{"compound": "NbS2 (001) surface", "space_group": "No. 141", "system": "slab thickness = 7.2 Å", "method": "PET-MAD-S 1.6 (machine-learned potential)", "specific surface energy [J m⁻²]": 0.7}
{"compound": "monoclinic BiBaO3", "space_group": "No. 12", "system": "Pb_Bi center (site 1 of 2), dopant: Pb, 25%", "method": "DFT-PBEsol", "unit cell dimension a [Å]": 10.58, "length of lattice vector b [Å]": 6.106, "c-axis lattice parameter [Å]": 6.157, "average distance from the dopant site to its 6 nearest neighbors [Å]": 2.208, "relative change in mean atomic volume [%]": -1.109}
{"compound": "Ga2Zr3 (100) surface", "space_group": "No. 127", "system": "slab thickness = 3.6 Å", "method": "DFT-PBEsol", "E_vac − E_F [eV]": 3.9}
{"compound": "TaScBa2O6", "space_group": "No. 38", "method": "DFT-PBE", "mean electronic dielectric constant ε_∞": 4.905}
{"compound": "Ge2N2O", "space_group": "No. 36", "system": "V_Ge^× center, 30-atom supercell", "method": "HSE06@PBE", "remark": "doubtful", "computed widest DOS gap near the Fermi level E_F [eV]": 1.800}
{"compound": "BaSr3S4", "space_group": "Pm-3m", "method": "DFT-PBE", "bulk modulus B [GPa]": 46}
{"compound": "Nb (001) surface", "space_group": "No. 229", "system": "slab thickness = 9.9 Å", "method": "rev-vdW-DF2", "mean density of states in a window of roughly ±0.2 eV centred on E_F [states/eV per atom]": 1.062}
{"compound": "Cu2NiCo2 (001) surface", "space_group": "No. 71", "system": "slab thickness = 12.4 Å", "method": "DFT-PBEsol", "specific surface energy [J m⁻²]": 3.2}
{"compound": "Al3As2Sb (100) surface", "space_group": "No. 44", "system": "slab thickness = 4.1 Å", "method": "DFT-HSE06", "computed E_g [eV]": 2.5}
{"compound": "SnAgIn2 (110) surface", "space_group": "No. 123", "system": "slab thickness = 9.4 Å", "method": "DFT-PBEsol", "remark": "doubtful: it includes the strain energy of another functional's geometry", "specific surface energy [J m⁻²]": 0.6}
{"compound": "HfSnS4", "space_group": "P-3m1", "system": "Bi substituting for Sn, 1 in 4", "method": "PBE+D3(BJ)", "unit cell dimension a [Å]": 3.660, "c-axis lattice parameter [Å]": 11.65, "average distance from the dopant site to its 6 nearest neighbors [Å]": 2.698, "relative change in mean atomic volume [%]": 1.826}
{"compound": "ordered Hf0.5Zr0.5C (010) surface", "space_group": "No. 59", "system": "slab thickness = 4.6 Å", "method": "DFT-PBEsol", "mean NN distance [Å]": 2.198, "film thickness t from the outermost nuclear positions [Å]": 2.234, "shortest interatomic distance [Å]": 2.193}
{"compound": "Ta5Si3", "space_group": "No. 69", "system": "Ta_Si^× center (10-fold site), 32-atom simulation cell, Si-rich chemical potentials", "method": "MACE-MPA-0 (machine-learned potential)", "energy of formation [eV]": 3.9}
{"compound": "W3TaN4", "space_group": "No. 5", "system": "V_W^× center (site 1 of 3), 24-atom supercell, referenced to the pure elements", "method": "PET-MAD-S 1.6 (machine-learned potential)", "energy of formation [eV]": -2.9}
{"compound": "ordered Sn0.25Si0.75C", "space_group": "No. 160", "system": "Bi_Sn center, 1 in every 4 substituted", "method": "GFN1-xTB (tight binding)", "computed widest DOS gap near the Fermi level E_F [eV]": 1.451, "computed E_gap (HOMO-LUMO) [eV]": 0.000}
{"compound": "Sc2CO", "space_group": "No. 166", "system": "V_Sc^× center, 28-atom supercell, referenced to the pure elements", "method": "DFT-PBEsol", "energy of formation [eV]": 7.0}
{"compound": "Ni2LuB2C (100) surface", "space_group": "No. 139", "system": "slab thickness = 6.9 Å", "method": "DFT-PBE", "mean NN distance [Å]": 1.827, "film thickness t from the outermost nuclear positions [Å]": 5.420, "shortest interatomic distance [Å]": 1.456}
{"compound": "wurtzite InN", "space_group": "P63mc", "system": "Cd substituting for In, 1 in 18", "method": "DFT-PBE", "remark": "doubtful", "net spin magnetic moment per cell [Bohr magnetons]": 0.398, "largest local spin magnetic moment μ_spin [Bohr magnetons]": 0.037}
{"compound": "MoVC", "space_group": "No. 119", "system": "W_Mo center, dopant: W, 25%", "method": "DFT-r2SCAN", "mean density of states in a window of roughly ±0.4 eV centred on E_F [states/eV per atom]": 0.702}
{"compound": "SnFe3", "system": "film with its surfaces parallel to the (0001) planes, with a thickness of about 8 Å", "method": "DFT-r2SCAN", "E_vac − E_F [eV]": 4.6}
{"compound": "Mn2AlB2 MAB phase", "space_group": "Cmmm", "method": "DFT-PBEsol", "mean density of states in a window of roughly ±0.4 eV centred on E_F [states/eV per atom]": 0.580, "spin polarisation of the electronic states near the Fermi level [%]": 15.67, "largest local spin magnetic moment μ_spin [Bohr magnetons]": 0.330, "lab value": "ordered moment 0.71 μB (for Mn, at 1.6 K, by neutron diffraction)"}
{"compound": "TiZnO3", "space_group": "No. 2", "system": "Mg_Zn center, 1 in every 6 substituted", "method": "DFT-PBE", "remark": "doubtful: it includes the strain energy of another functional's geometry", "substitution energy E_sub [eV]": -2.7}
{"compound": "SnHf2SO5", "system": "isolated sheet", "method": "DFT-PBEsol", "electron band mass [m0]": 0.43}
{"compound": "Ge2BiSb3Te8", "space_group": "No. 8", "system": "isolated sheet, 1 monolayer", "method": "rev-vdW-DF2", "computed E_g [eV]": 0.4}
{"compound": "NiPtMo", "space_group": "No. 44", "method": "PET-OMat-S (machine-learned potential)", "atomic volume [Å^3/atom]": 14}
{"compound": "Be2CaCS (11-20) surface", "space_group": "No. 156", "system": "slab thickness = 3.4 Å", "method": "WC", "electron affinity [eV]": 1.2}
{"compound": "Sn2Ge2S3Te", "space_group": "No. 6", "method": "DFT (LDA)", "formation energy [eV atom⁻¹]": -0.3}
{"compound": "Sc2AlN3", "space_group": "No. 71", "system": "C_N center (site 2 of 2), dopant: C, 6.67%", "method": "DFT-PBE", "remark": "doubtful", "net spin magnetic moment per cell [Bohr magnetons]": 0.407, "largest local spin magnetic moment μ_spin [Bohr magnetons]": 0.108}
{"compound": "RbFe2As2", "space_group": "I4/mmm", "system": "(101) surface, 3.6 Å film", "method": "DFT-PBEsol", "net magnetic moment μ [μB/atom]": 0.9}
{"compound": "W", "space_group": "Im-3m", "system": "neutral W vacancy, 32-atom cell, from the pure elements", "method": "GFN1-xTB (tight binding)", "energy of formation [eV]": 1.0, "lab value": "W (Im-3m): vacancy formation energy 4 eV (positron annihilation)"}
{"compound": "GeP", "space_group": "No. 12", "method": "PET-OMat-S+D3(BJ) (machine-learned potential)", "atomic volume [Å^3/atom]": 19, "lab value": "volume 20.75 Å³/atom (90 K, diffraction)"}
{"compound": "CrOBr", "space_group": "No. 59", "system": "isolated sheet, number of layers: 2", "method": "rev-vdW-DF2", "net magnetic moment μ [μB/atom]": 1.0}